DFT results

GGA-PBEsol run on Hg3SeTe2 (space group Pmm2, no. 25) finished: formation energy = -0.16 eV per atom
GGA-PBEsol run on MgLu2SnO6 (space group R-3) finished: bulk modulus = 119 GPa
HSE run on Ga5PAs4 (space group I-4m2, no. 119), +1.6% biaxial strain in the (001) plane finished: lattice constant a = 4.050 Å, lattice constant c = 27.81 Å, density = 4.944 g/cm³, mean distance to the nearest neighbour = 2.451 Å, shortest distance from Ga to its first shell of neighbours = 2.414 Å, longest distance from Ga to its first shell of neighbours = 2.468 Å
optB88-vdW run on HfVS2Te2 (space group P-3m1, no. 164), on the lattice of HfSnS2Te2 finished: density of states within about 0.2 eV of the Fermi level = 0.805 states/eV per atom, spin polarisation near the Fermi level = 78.21 %, largest spin moment on one atom = 1.501 μB
GGA-PBEsol run on MgPb2SSe2 (space group Cmc21, no. 36) finished: formation energy = -0.76 eV per atom
SevenNet-l3i5 (machine-learned potential) run on BN (space group F-43m) finished: volume = 5.9 Å³ per atom [experiment: volume = 5.91 Å³/atom (diffraction)]
r²SCAN run on GaN (space group R3m), at 2.5 GPa finished: calculated smallest direct gap = 2.321 eV [experiment: GaN (P63mc) at ambient pressure: band gap = 3.3 eV (298 K)]
r²SCAN run on Zn3Si5 (space group R-3m, no. 166), on the lattice of Zn3Ga5 finished: density of states within about 0.2 eV of the Fermi level = 0.403 states/eV per atom
PBEsol+D3(BJ) run on Li2MgCl4 (space group Cmmm) finished: calculated band gap = 5.72 eV
PET-MAD-S 1.6 (machine-learned potential) run on Ga5AlNP5 (space group Cm, no. 8) finished: transverse speed of sound in a polycrystal = 3.647 km/s, elastic Debye temperature = 454.2 K
GGA-PBEsol run on W4Rh (space group I4/m, no. 87) finished: lowest optical phonon at the zone centre (negative if imaginary) = 106.2 cm⁻¹
r²SCAN run on potassium lanthanum sulfide (space group R-3m, no. 166), -1.5% uniaxial strain along [1-100] finished: lowest optical phonon at the zone centre (negative if imaginary) = 95.29 cm⁻¹, mean electronic relative permittivity = 4.362, long-wavelength refractive index (mean over directions) = 2.088
r²SCAN run on TaAl5 (space group Cm, no. 8) finished: electron-phonon coupling constant λ = 0.371, electrons' mean free path at 300 K = 11.01 nm
r²SCAN run on MoAg3 (space group Pmmm, no. 47) finished: density = 10.38 g/cm³, mean distance to the nearest neighbour = 2.691 Å, lattice constant a = 2.691 Å, lattice constant b = 4.200 Å, lattice constant c = 5.938 Å, mean distance from the Ag site to its 12 nearest neighbours = 2.884 Å
GGA-PBEsol run on YTaGa (space group P4/nmm, no. 129), on the lattice of ScTaGa finished: resistivity at 300 K = 35.1 μΩ cm
r2SCAN-L run on YSc3Al4Si4 (space group Cm) finished: formation energy = -0.57 eV per atom
r²SCAN run on In4PN2Sb (space group Pm) finished: density of states within about 0.2 eV of the Fermi level = 0.140 states/eV per atom
DFT-LDA run on HfZrO (space group P3m1, no. 156) finished: volume = 15.0 Å³ per atom
rMS-RPBEl run on KCd2InSe2S2 (space group Fmm2) (remark: doubtful: it relaxed to a cell whose proportions differ from the given one's by over 8%) finished: hole mass (harmonic mean over directions) = 0.668 m_e
MS-PBEl run on LaIr2Al2B (space group P4/mmm) finished: calculated band gap = 0.00 eV
GGA-PBEsol run on Hf4Sb3AsBi4 (space group I4mm, no. 107) finished: formation energy = -0.19 eV per atom
PET-OMat-S (machine-learned potential) run on BeZnTe2 (space group P3m1, no. 156) finished: shear modulus (Hill average) = 28.11 GPa, Young's modulus (Hill average) = 70.78 GPa, elastic constant C11 = 87.32 GPa, elastic constant C12 = 33.89 GPa, elastic constant C13 = 22.18 GPa, elastic constant C33 = 110.0 GPa
r²SCAN run on Cu2CdSnS2Te2 (space group Fmm2, no. 42), at 2 GPa finished: lattice constant a = 8.263 Å, lattice constant b = 8.290 Å, lattice constant c = 11.52 Å, density = 5.703 g/cm³, mean distance to the nearest neighbour = 2.423 Å
HISS run on Sn4SSe2Te (space group R3m, no. 160), on the lattice of Pb4SSe2Te finished: calculated smallest direct gap = 0.574 eV
GGA-PBEsol run on CaRuPtSi2 (space group I-4m2, no. 119) finished: density of states within about 0.2 eV of the Fermi level = 0.315 states/eV per atom, shear modulus (Hill average) = 87.12 GPa, Young's modulus (Hill average) = 216.9 GPa, elastic constant C11 = 264.4 GPa, elastic constant C12 = 111.1 GPa, elastic constant C13 = 77.60 GPa
r2SCAN+rVV10 run on V4N (space group Cmmm, no. 65) finished: volume = 11.6 Å³ per atom
r2SCAN+rVV10 run on Co4Ni3Pt3Cu2 (space group I4/mmm, no. 139) finished: volume = 12.0 Å³ per atom
DFT-LDA run on TaIrRhZn (space group Imm2, no. 44) finished: density of states within about 0.4 eV of the Fermi level = 0.310 states/eV per atom
r²SCAN run on Cd4BeTe5 (space group R3m, no. 160), -1% uniaxial strain along [0001] finished: lowest optical phonon at the zone centre (negative if imaginary) = 21.52 cm⁻¹, mean electronic relative permittivity = 7.371, long-wavelength refractive index (mean over directions) = 2.715
PET-OMat-S (machine-learned potential) run on InGaPSb (space group R3m, no. 160), +3.6% uniaxial strain along [0001], other dimensions held finished: lowest optical phonon at the zone centre (negative if imaginary) = 33.42 cm⁻¹
HSE run on A15-type V3Ge, +1.2% uniaxial strain along [110] finished: density of states within about 0.2 eV of the Fermi level = 0.822 states/eV per atom, energy relative to the unstrained cell = -0.669 meV/atom, uniaxial stress, positive in tension = 1.974 GPa
HSE06+D3 run on TiClI3 (space group P63mc) finished: calculated smallest direct gap = 2.939 eV